At the PBEsol level, IrPt3Ni3 (space group R-3, rhombohedral) shows a density of states within about 0.4 eV of the Fermi energy of 1.569 states/eV per atom, a spin polarisation near the Fermi level of -14.71 %, an arithmetic mean of the Voigt and Reuss shear moduli of 102.9 GPa, a Hill-averaged Young's modulus of 273.5 GPa, an elastic stiffness c11 of 425.5 GPa and an elastic stiffness c12 of 207.7 GPa. According to HISS, Ag on the Cu site (Ag_Cu) in AuCu3 (space group P6_3/mmc, hexagonal) (substituted fraction x = 1/18) has a density of states within about 0.4 eV of the Fermi energy of 0.235 states/eV per atom. Measurements on Co4N (Pm-3m) find an ordered moment of 1.43 μB (film, for Co, 300 K, XMCD). At the MVS level, antiperovskite tetracobalt nitride shows a density of states within about 0.4 eV of the Fermi energy of 0.968 states/eV per atom, a spin polarisation near the Fermi level of -87.81 % and a largest on-site spin moment of 2.010 μB. At the r2SCAN level, a neutral Zr vacancy (V_Zr) in ZrTi3N (space group Pm-3m, cubic) (35-atom simulation cell) shows a density of states within about 0.4 eV of the Fermi energy of 0.926 states/eV per atom. According to r2SCAN, LaAuAs (space group P6_3/mmc, hexagonal) has a density of states within about 0.4 eV of the Fermi energy of 0.625 states/eV per atom. According to HSE06, Si on the In site (Si_In) (site 3 of 6) in In3N2P (space group P3m1, trigonal) (substituted fraction x = 1/18) has a density of states within about 0.4 eV of the Fermi energy of 0.045 states/eV per atom. At the rVV10 level, Sb on the Te site (Sb_Te) (next to 1 V and 2 Zr) in Zr3VTe8 (space group R-3m, rhombohedral) (substituted fraction x = 1/16) shows a density of states within about 0.4 eV of the Fermi energy of 0.528 states/eV per atom, a spin polarisation near the Fermi level of 31.98 %, a total magnetic moment per cell of 2.31 μB and a largest on-site spin moment of 1.670 μB. At the optB88-vdW level, BaSr2Ag6 (space group P6/mmm, hexagonal) shows a density of states within about 0.4 eV of the Fermi energy of 0.395 states/eV per atom. At the HSE06 level, a neutral C vacancy (V_C) (next to 3 Hf and 3 Mo) in Hf2Mo2C3 (space group P-1, triclinic) (35-atom simulation cell) shows a density of states within about 0.4 eV of the Fermi energy of 0.337 states/eV per atom. According to r2SCAN, Pd3Ni3Ge2Si (space group P31m, trigonal) has a density of states within about 0.4 eV of the Fermi energy of 0.288 states/eV per atom. At the HSE06 level, substitutional Ti (Ti_V) in V (vanadium) (space group Im-3m, cubic) (12.5% Ti doping) shows a density of states within about 0.4 eV of the Fermi energy of 1.314 states/eV per atom. According to PBEsol, La2Rh4Ge3Si (space group P-4m2, tetragonal) has a density of states within about 0.4 eV of the Fermi energy of 0.611 states/eV per atom.